First-principles data

- trigonal SrHg2P2 (space group P-3m1, trigonal): r2SCAN volume per atom 24.4 A^3/atom
- trigonal Mo2VSe2Te4 (space group P3m1, trigonal), biaxial ε_∥ = +1%, (0001) plane: rev-vdW-DF2 largest atomic spin magnetic moment 0.899 Bohr magnetons, total energy per atom referenced to zero strain 2.184 meV atom⁻¹, mean in-plane stress (negative in compression) 1.427 GPa
- orthorhombic Rh5Cu2 (space group Immm, orthorhombic), uniaxial strain ∥ [001]: +2.4%, transverse dimensions constant: PBEsol total energy per atom referenced to zero strain 9.063 meV atom⁻¹, uniaxial stress (+ tensile, − compressive) 8.936 GPa
- cubic MnFe2Si (space group Fm-3m, cubic), biaxial ε_∥ = -1%, (001) plane: CHGNet 0.3.0 (machine-learned potential) total energy per atom referenced to zero strain 0.331 meV atom⁻¹, mean in-plane stress (negative in compression) -0.664 GPa
- trigonal NbSn2Se4Te2 (space group P3m1, trigonal): rev-vdW-DF2 crystal density 6.368 g/cm3, avg. NN distance r_NN 2.815 Å, a 3.819 Å, unit-cell parameter c 18.61 Å, mean distance d_avg of the 6 nearest atoms from the Sn site 2.824 Å
- KMnF3 (space group I4/mcm): HSE12 (remark: not the ground state) largest atomic spin magnetic moment 4.665 Bohr magnetons [expt.: KMnF3 (Pnma): ordered moment 4.8 μB (for Mn, 10 K, neutron powder diffraction)]
- orthorhombic CuHg2AlTe4 (space group Pmn21, orthorhombic): GW (G₀W₀@HSE06) E_onset (α = 10 μm⁻¹) 2.216 eV, power reflection coefficient at 589 nm 32.57 %, n(589 nm) 3.630, extinction coefficient at 589 nm 0.314, n(193 nm) 1.753, extinction coefficient at 193 nm 2.273
- monoclinic Pt2SnSi (space group P21/m, monoclinic): LDA theoretical electronic band gap 0.00 eV
- rhombohedral BAl6As6Sb (space group R3m, rhombohedral), in the unit cell of BAl6P6Sb: MS-B86bl DOS near E_F (about ±0.4 eV) 0.061 states/eV per atom
- tetragonal Pb5SSe4 (space group I4/m, tetragonal): PET-OMat-S (machine-learned potential) G_H 23.11 GPa, E_VRH 59.24 GPa, elastic constant C11 97.46 GPa, elastic constant C12 25.55 GPa, elastic constant C13 12.86 GPa, elastic constant C33 110.2 GPa
- trigonal Mn2Pt3Zn (space group P-3m1, trigonal): PET-OMat-S (machine-learned potential) (remark: not the ground state) lowest optical-branch frequency at the BZ center (negative for an imaginary mode) 37.11 cm-1
- orthorhombic ScSCl (space group Pmmn, orthorhombic): r2SCAN (remark: doubtful: it includes the strain energy of another functional's geometry) ΔE_f -2.34 eV per atom
- cubic krypton (Kr) (space group Fm-3m, cubic), external pressure of 4 GPa: PBEsol0 theoretical electronic band gap 9.48 eV [expt.: Kr (solid, Fm-3m) at ambient pressure: band gap 11.7 eV (20 K, optical absorption)]
- FeNb2S6 (space group Cm), Cm order with 56% unlike pairs: PBEsol theoretical electronic band gap 0.00 eV
- MnGa2 (space group P4/mmm): optPBE-vdW net magnetization 0.47 μ_B/atom
- monoclinic Sc6CN2 (space group C2/m, monoclinic): PBEsol ΔE_f -1.11 eV per atom
- orthorhombic Co5Al7 (space group Amm2, orthorhombic): MACE-MPA-0 (machine-learned potential) (remark: without LO-TO splitting) top zone-centre optical mode 350 cm-1
- monoclinic Cs2Au2SeS5 (space group C2, monoclinic): r2SCAN theoretical electronic band gap 2.13 eV
- rhombohedral CdHgZn3S5 (space group R3m, rhombohedral): MACE-MPA-0 (machine-learned potential) volume per atom 22.7 A^3/atom
- triclinic C18H12N6NiS4 (space group P-1, triclinic), external pressure of 1 GPa: SevenNet-l3i5+D3(BJ) (machine-learned potential) volume per atom 10.9 A^3/atom [expt.: C18H12N6NiS4 (P-1) at ambient pressure: volume 12.44 Å³/atom (100 K, diffraction)]
- monoclinic Pt5Cu7 (space group Cm, monoclinic): EAM (force field) (remark: without LO-TO splitting) top zone-centre optical mode 252 cm-1
- monoclinic Zr2PtS6 (space group C2/m, monoclinic), external pressure of 6 GPa: r²SCAN+D3(BJ) theoretical minimum vertical band gap 0.933 eV
- tetragonal VW4Ge3 (space group I4/mcm, tetragonal): r2SCAN DOS near E_F (about ±0.4 eV) 0.496 states/eV per atom
- rhombohedral Pb7S5Se2 (space group R-3m, rhombohedral): TM (remark: doubtful: it includes the strain energy of another functional's geometry) ΔE_f -0.59 eV per atom